According to HSE, ordered Sr0.75Ca0.25O (space group #221) (-1% axial strain in the [001] direction) has a V/N of 16.4 Å3/atom.

According to LDA, CrRh2 (space group #194) has a V/N of 12.5 Å3/atom.

According to SevenNet-l3i5 (machine-learned potential), YNiHgSn2 (space group #119) has a V/N of 23.2 Å3/atom.

According to GGA-PBEsol, Ti2O3 (space group #12) has a V/N of 10.3 Å3/atom. As measured, Ti2O3 (R-3c) has a volume of 10.44 Å³/atom (diffraction).

At the GGA-PBEsol level, AgBi3O6 (space group #10) shows a V/N of 15.1 Å3/atom.

At the GGA-PBEsol level, SrN3Cl (space group #11) shows a V/N of 16.5 Å3/atom.

According to HSEsol, RhPtAl2 (space group #65) has a V/N of 13.5 Å3/atom.

At the MACE-MPA-0 (machine-learned potential) level, AgPt (space group #129) shows a V/N of 16.6 Å3/atom.